Computed values

NiSn3 in P63/m, (0001) surface, 7.9 Å film | PBEsol | work function: 4.14 eV
Ca2Ir2GaSi in P4mm | HSE06 | density of states within about 0.4 eV of the Fermi level: 0.337 states/eV per atom
Rb2AgNbSe4 in Fddd | PET-OMat-S (machine-learned potential) | volume: 34.3 Å³/atom; vs expt.: volume 32.20 Å³/atom (diffraction)
MgLa2ZrO6 in P2_1/c | MACE-MPA-0 (machine-learned potential) | shear modulus (Hill average): 67.06 GPa | Young's modulus (Hill average): 172.6 GPa | Poisson's ratio (Hill average): 0.287 | longitudinal speed of sound in a polycrystal: 6.138 km/s | transverse speed of sound in a polycrystal: 3.354 km/s | elastic Debye temperature: 466.2 K
Sc6Sn2O, thin (0001)-oriented layer, ~10 Å thick, indexed on the ordered crystal's axes, outermost Sc replaced by Ga | HSE12s | density of states within about 0.2 eV of the Fermi level: 0.517 states/eV per atom
KNa2Au3As2 in R-3m, neutral K vacancy, 32-atom cell | HSE06 | calculated widest gap near the Fermi level: 0.621 eV | calculated gap between filled and empty levels: 0.000 eV
GeSc2Te4 in I-4m2, (100)-oriented surface, t_film = 5.9 Å | HSE06 | electron affinity: 3.84 eV
Mn3Cu4Ge2 in P-62m, (10-10)-oriented surface, t_film = 12.0 Å | PBEsol | net magnetic moment: 1.08 μB/atom
Sn3Si13 in Pm, Ga-for-Sn substitution (GaSn) (site 2 of 3), substitution level 1/6 | HSE06 | calculated gap between filled and empty levels: 0.000 eV
Co4AlB in I422 | PBEsol+DMFT | largest lasting moment of a d shell in the paramagnet: 0.550 μB | largest instantaneous moment of a d shell: 1.498 μB | mass enhancement of the quasiparticles: 1.990
Hf5Te4 in I4/m, (101)-oriented surface, t_film = 14.1 Å | HSEsol (remark: doubtful: it includes the strain energy of another functional's geometry) | surface energy: 1.31 J/m2
Zr4ZnIn in C2/m, (110)-oriented surface, t_film = 7.2 Å | r2SCAN | density of states within about 0.2 eV of the Fermi level: 0.835 states/eV per atom
Al6Ge5 in R-3c, Zn substituting for Ge (4-fold site), 1 in 30 | r2SCAN | lattice constant a: 11.48 Å | lattice constant c: 11.62 Å | mean distance from the doped site to its 4 nearest neighbours: 2.553 Å | change in volume per atom: -0.001 %
Ba2TaO4 in I4/mmm, (001)-oriented surface, t_film = 19.9 Å | HSE06 (remark: doubtful: it includes the strain energy of another functional's geometry) | surface energy: 0.30 J/m2
CaZrIr4Si4 in P4/mmm, Pt-for-Ir substitution (PtIr), substitution level 1/12 | BEEF-vdW (remark: doubtful: it includes the strain energy of another functional's geometry) | substitution energy: 0.23 eV
RuCu2Al3 in P4/mmm, neutral interstitial C atom (C_i), 24-atom supercell | vdW-DF3-opt2 | density of states within about 0.4 eV of the Fermi level: 0.236 states/eV per atom
Ca4PrB3O10 in Cm, neutral vacancy on the B sublattice (VB) (site 1 of 2), 36-atom supercell | PBEsol | net spin moment of the cell: 3 μB | largest spin moment on one atom: 1.496 μB
V4O2H7F in P1 | HSE06 | calculated band gap: 1.85 eV
Y3C2 in P-3m1 | PBEsol | volume: 20.4 Å³/atom
Bi3SbAs4Se4 in Cm | r2SCAN+D3(BJ) | volume: 27.4 Å³/atom
LuCu2Si2 in I4/mmm, (100)-oriented surface, t_film = 3.9 Å | HSEsol+SOC | calculated band gap: 0.00 eV; vs expt.: bulk LuCu2Si2 (I4/mmm): band gap 0 eV (a metal, no gap)
Ti6O in Cmmm, (010)-oriented surface, t_film = 8.1 Å | BEEF-vdW | work function: 3.66 eV
AsSe2 in C2/m, sheet, 3 layers | LDA | calculated band gap: 0.52 eV
In5Ga3As4Sb4 in P1, neutral vacancy on the As sublattice (VAs) (site 3 of 4), 32 atoms per supercell, pure elements as reference | LDA (remark: doubtful: it includes the strain energy of another functional's geometry) | formation energy: 2.06 eV